Formula  Space group  Case  expt.  Theory  Remark  Result
Cu2Sb  P4/nmm  Bi substituting for Sb, 1 in 8  -  DFT-PBEsol  -  D(E) averaged from about 0.4 eV below to about 0.4 eV above EF 0.285 states/eV per atom
ScTaInC  P6̄m2  neutral scandium vacancy, supercell of 32 atoms  -  DFT-PBEsol  -  D(E) averaged from about 0.4 eV below to about 0.4 eV above EF 0.438 states/eV per atom
MnS  Fm-3m  (001) surface, 7.4 Å film  -  DFT-PBEsol  not the ground state  vacuum work function 4.4 eV
rutile SnO2  P42/mnm  Bi substituting for Sn, under +3% of biaxial strain in the (001) plane, 1 in 8  -  WC  -  energy of substitution 2.4 eV
ordered Ge₁.₅Si₁.₅N₄  R3  indium replacing germanium, substitution level 1/6  -  PW91  doubtful: the moment doesn't fit the electron count, so bands are partly filled on this k-mesh  total spin moment ms of the cell 0.543 μ_B; largest single-site spin moment (m_max) 0.116 μ_B
rock-salt HfN  Fm-3m  (001) surface, 6.7 Å film  -  DFT-PBE  doubtful: it includes the strain energy of another functional's geometry  surface energy σ 1.6 J/m²
MgSnP2  I-42d  (110) surface, 8.4 Å film  -  DFT-PBE  -  average distance from each atom to its closest neighbor 2.500 Å; film thickness t from the outermost nuclear positions 6.924 Å; shortest nearest-neighbor distance 2.416 Å
TbLaCo₄  F4̄3m  neutral antisite lanthanum on the terbium sublattice, supercell of 24 atoms  -  DFT-PBEsol  -  D(E) averaged from about 0.4 eV below to about 0.4 eV above EF 1.960 states/eV per atom; spin polarisation in the vicinity of the Fermi level -56.14 %; total spin moment ms of the cell 24.94 μ_B; largest single-site spin moment (m_max) 5.875 μ_B
YNbO4  P21  neutral Y interstitial, 24-atom cell, from the pure elements  -  DFT (LDA)  doubtful: it includes the strain energy of another functional's geometry  formation energy E_f 0.8 eV
KTiPBr  R3m  (112̄0) facet, 7.5 Å slab  -  DFT (LDA)  doubtful: it includes the strain energy of another functional's geometry  surface energy σ 0.2 J/m²
Ba₃GeO₅  I4/mcm  -  -  rigid-ion Morse (force field)  -  atomic volume 18 Å³ per atom
gamma-Ge3N4  Fd-3m  C substituting for N, 1 in 16  -  TPSS  doubtful  total spin moment ms of the cell 0.499 μ_B; largest single-site spin moment (m_max) 0.119 μ_B
MgSnCS  R3m  -  -  PBE+D3  -  computed electronic band gap 0.0 eV
rutile HfO2  P42/mnm  (001) surface, 9.6 Å film  HfO2 (phase not stated): electron affinity 2.5 eV  DFT-PBEsol  -  EA 2.1 eV
ordered Ga₀.₅Al₀.₅Sb  R3m  (112̄0) facet, 4.3 Å slab  -  PET-OMAD-S+D3(BJ) (machine-learned potential)  -  surface energy σ 0.7 J/m²
rutile TiO₂  P4₂/mnm  -  volume 10.41 Å³/atom (diffraction)  RPBE  -  atomic volume 11 Å³ per atom
SnSSe  C2/m  sheet, 2 ML  -  DFT-r2SCAN  -  EA 5.3 eV
ordered Cd₀.₅Hg₀.₅S  R3m  iodine replacing sulfur (next to 1 Cd and 3 Hg), substitution level 1/14  -  DFT-PBE  -  energy of substitution 0.3 eV
InTe  Fm3̄m  (0 0 1) facet, 9.4 Å slab  -  DFT-PBE  -  average distance from each atom to its closest neighbor 3.111 Å; film thickness t from the outermost nuclear positions 6.644 Å; shortest nearest-neighbor distance 3.085 Å
Y₄P₃N  Pm3̄m  -  -  PET-OMat-S (machine-learned potential)  doubtful: the cell and its end members may not have kept one structure  mixing energy relative to YN and YP in the Fm3̄m structure 215.6 meV/atom
TaW  Cmmm  (0 1 0) facet, 11.6 Å slab  -  DFT-PBE  -  average distance from each atom to its closest neighbor 2.761 Å; film thickness t from the outermost nuclear positions 9.291 Å; shortest nearest-neighbor distance 2.712 Å
ordered Mg₀.₅Hg₀.₅S  R3m  (112̄0) facet, 8.3 Å slab  -  revPBE  -  ionization energy 6.1 eV
ordered MoSe₀.₅Te₁.₅  P2₁/m  -  -  rev-vdW-DF2  -  cell parameter a 6.014 Å; length of lattice vector b 3.475 Å; c 13.92 Å; cell angle beta (conventional cell) 90.81 °
CoRu  P4/mmm  (1 1 0) facet, 10.8 Å slab  -  DFT-PBEsol  -  surface energy σ 3.2 J/m²